| Formula | Space group | System | observed | Theory | Remark | Result |
|---|---|---|---|---|---|---|
| rock-salt tin selenide(110) | - | 6.3 Å film | SnSe (Pnma): work function = 3.9 eV | DFT (r2SCAN) | - | work function 4.12 eV |
| Ti₃Cr₂N₅ | R3̄m | carbon-on-nitrogen substitution (C(N)) (next to 6 Ti), 6.67% C | - | DFT-PBE | not the ground state | lattice constant a 3.000 Å; lattice constant c 35.98 Å; mean distance from the doped site to its 6 nearest neighbours 2.104 Å; change in volume per atom 0.469 % |
| α-silicon nitride | - | oxygen-on-nitrogen substitution (O(N)) (site 4 of 4), 1 in 16 | - | DFT-PBE | doubtful: it includes the strain energy of another functional's geometry | substitution energy 1.26 eV |
| TaMoSe₄ | P6̄m2 | tungsten-on-tantalum substitution (W(Ta)), 1 in 4 | - | PBE+D3(BJ) | doubtful | density of states within about 0.4 eV of the Fermi level 0.303 states/eV per atom |
| Bi₂Sb₂SeTe₅ | Pm | nanosheet, 2 layers | - | DFT (LDA) | - | calculated band gap 0.43 eV |
| TaMo₂(100) | Fmmm | 6.3 Å film | - | EAM (force field) | - | surface energy 2.47 J/m2 |
| CsRbNa4B2O6 | Pmm2 | - | - | DFT-PBE | doubtful | hole mass (harmonic mean over directions) 2.678 m_e |
| SnSSe | P6₃mc | - | - | rev-vdW-DF2 | - | calculated smallest direct gap 0.841 eV |
| Al2Cu | P2/m | (001) surface, 6.6 Å film | - | DFT (r2SCAN) | doubtful: it includes the strain energy of another functional's geometry | surface energy 1.02 J/m2 |
| Zn₂Ge₂As₃P | C2 | - | - | DFT-PBE | doubtful: the gap is so narrow that the bands may be inverted | electron effective mass 0.02 m_e |
| TiCoNiSi₆ | P3m1 | - | - | MACE-MPA-0 (machine-learned potential) | - | shear modulus (Hill average) 61.41 GPa; Young's modulus (Hill average) 159.9 GPa; elastic constant C11 202.4 GPa; elastic constant C12 99.79 GPa; elastic constant C13 88.43 GPa; elastic constant C33 257.4 GPa |
| S | Pm-3m | (001) surface, 15.2 Å film | - | DFT-PBEsol | doubtful: the cells may differ in a second way, such as a distortion that only some of them made, so their differences needn't come from the stated change | mean distance to the nearest neighbour 2.403 Å; distance between the film's outermost nuclei 12.55 Å; shortest distance between two atoms 2.339 Å |
| AlInGa₄N₆ | Cmm2 | - | - | DFT-PBEsol | doubtful: it includes the strain energy of another functional's geometry | energy of mixing from AlGa2N3 and InGa2N3 in the Fmm2 structure -83.75 meV/atom |
| Hf3SSe5 | P3m1 | neutral S-on-Se antisite (site 3 of 5), 36-atom cell, from the pure elements | - | PET-OMat-S+D3(BJ) (machine-learned potential) | - | formation energy -0.54 eV |
| BiSbS₃ | C2/m | nanosheet, 2 layers | - | PBE+D3(BJ) | - | calculated band gap 0.89 eV |
| 1T-TiS2 | P-3m1 | N substituting for S, under +1.5% of biaxial strain in the (0001) plane, 1 in 18 | - | vdW-DF2 | doubtful: it includes the strain energy of another functional's geometry | substitution energy 0.66 eV |
| Mg2LaTaO6 | R-3 | - | - | RPBE | - | calculated smallest direct gap 4.446 eV |
| RhCoAl₂ | P4/mmm | neutral rhodium antisite on the cobalt site (Rh(Co)), 32-atom cell | - | DFT-PBE | - | density of states within about 0.4 eV of the Fermi level 0.345 states/eV per atom; spin polarisation near the Fermi level 17.03 %; net spin moment of the cell 1.808 μB; largest spin moment on one atom 0.370 μB |
| B₂NP(112̄0) | P3m1 | 8.6 Å film | - | DFT (r2SCAN) | doubtful: it includes the strain energy of another functional's geometry | surface energy -0.12 J/m2 |
| ordered Zr₀.₅Ti₀.₅S₂(010) | P2₁/m | 5.6 Å film | - | PET-OMAD-S+D3(BJ) (machine-learned potential) | - | surface energy 1.33 J/m2 |
| 4H-CdI2 | P63mc | sheet, 2 layers | CdI2 (P63mc): band gap = 3.2 eV (an indirect gap, at an unstated temperature, by optical absorption, on a single crystal) | PBE+D3(BJ) | - | calculated band gap 2.33 eV |
| HfNb3Al2C2 | P3m1 | - | - | BLYP | doubtful: it includes the strain energy of another functional's geometry | formation energy -0.62 eV/atom |
| KAlGeO4 | P31c | - | - | HSE06@PBE | - | calculated widest gap near the Fermi level 5.644 eV; calculated gap between filled and empty levels 5.644 eV |
| Cs2SeBr6 | Fm-3m | Sr substituting for Cs, 1 in 8 | - | DFT (r2SCAN) | doubtful | substitution energy -0.89 eV |